| crystal | space group | system | functional | result | measured |
|---|---|---|---|---|---|
| Li3ClI2 | Imm2 | +1.5% biaxial strain in the (001) plane | LDA | theoretical minimum direct energy gap 3.956 eV | - |
| NiPd2V | P4/mmm, tetragonal | - | HSE06 | theoretical band-gap energy 0.00 eV | - |
| Ga2Au2S3Se | C2, monoclinic | - | HSE06 | theoretical minimum direct energy gap 1.796 eV | - |
| cubic ReO3 | Pm-3m | - | LDA | average volume per atom 12.7 Å3/atom | volume = 13.02 Å³/atom (diffraction) |
| WSr2O5 | C2/c, monoclinic | - | PBEsol | effective mass of electrons 0.82 m₀ | - |
| LaSO3Cl | P21/m, monoclinic | - | r2SCAN+D3(BJ)-ATM | average volume per atom 22.4 Å3/atom | - |
| aluminum nitride | Fm-3m, cubic | (001)-plane biaxial strain: -0.5% | PET-OMat-S (machine-learned potential) | elastic strain energy 0.517 meV per atom; mean in-plane normal stress in the tension-positive convention -2.043 GPa | - |
| Si3GeS8 | P1, triclinic | - | r2SCAN+D3(BJ) | effective mass of electrons 1.00 m₀ | - |
| W4Se5STe2 | P1, triclinic | - | HSE06+D3(BJ) | heat of formation -0.53 eV per atom | - |
| Pb5HgS6 | P-3m1 | - | GLLB-SC | harmonic mean of the directional hole effective masses 0.302 m₀ | - |
| RbNaHgF6 | P312 | on the lattice of CsNaHgF6 | WC | DOS within ~0.2 eV of EF 1.232 states/eV per atom | - |
| HfZr3S2Se4Te2 | Cm | - | r2SCAN+D3(BJ) | heat of formation -1.50 eV per atom | - |